Simulation summary

HSE06@PBE predicts that ZB GaAs has a theoretical largest spacing between adjacent energy levels near the Fermi level of 1.234 eV and a theoretical HOMO-LUMO gap of 1.234 eV. In the lab, it shows a band gap of 1.42 eV (cubic, direct). revPBE+D3(BJ) gives a neutral vacant Sb site (Va_Sb) (site 3 of 3) in BiSb3Se2Te4 in Cm (30 atoms/cell) a theoretical largest spacing between adjacent energy levels near the Fermi level of 0.349 eV and a theoretical HOMO-LUMO gap of 0.000 eV. GFN1-xTB (tight binding) predicts that W2Mo2S7Se in Cm has a theoretical largest spacing between adjacent energy levels near the Fermi level of 1.332 eV and a theoretical HOMO-LUMO gap of 1.332 eV. WC gives Fe substituting for Ga (site 2 of 2) in Ga3AlAs4 in P-42m (under -1.2% of biaxial strain in the (001) plane, 1 in 12) (remark: doubtful: the moment doesn't fit the electron count, so bands are partly filled on this k-mesh) a theoretical largest spacing between adjacent energy levels near the Fermi level of 0.264 eV and a theoretical HOMO-LUMO gap of 0.000 eV. Experiment gives Ga0.75Al0.25As (alloy, F-43m) a band gap of 1.81 eV (film, 300 K, direct, reflectivity). PBEsol predicts that a neutral vacant O site (Va_O) (site 3 of 6) in Zr3HfO8 in Pmm2 (24 atoms/cell) has a theoretical largest spacing between adjacent energy levels near the Fermi level of 2.671 eV and a theoretical HOMO-LUMO gap of 0.821 eV. r2SCAN gives Li2PbGeS4 in I-42m a theoretical largest spacing between adjacent energy levels near the Fermi level of 2.647 eV and a theoretical HOMO-LUMO gap of 2.647 eV. Experimentally, it has a band gap of 2.41 eV. HSE06 predicts that Ag incorporated on the Pd sublattice (Ag_Pd) in Na2PdC2 in P-3m1 (substituted fraction x = 1/6) has a theoretical largest spacing between adjacent energy levels near the Fermi level of 1.095 eV and a theoretical HOMO-LUMO gap of 0.000 eV. When undoped Na2PdC2 (P-3m1) is measured, the smallest direct gap is 2.09 eV (powder, diffuse reflectance). HSE06@PBE gives neutral In on the Ga site (In_Ga) (site 1 of 3) in InGa3Al2N6 in P3m1 (36 atoms/cell) a theoretical largest spacing between adjacent energy levels near the Fermi level of 2.078 eV and a theoretical HOMO-LUMO gap of 2.078 eV.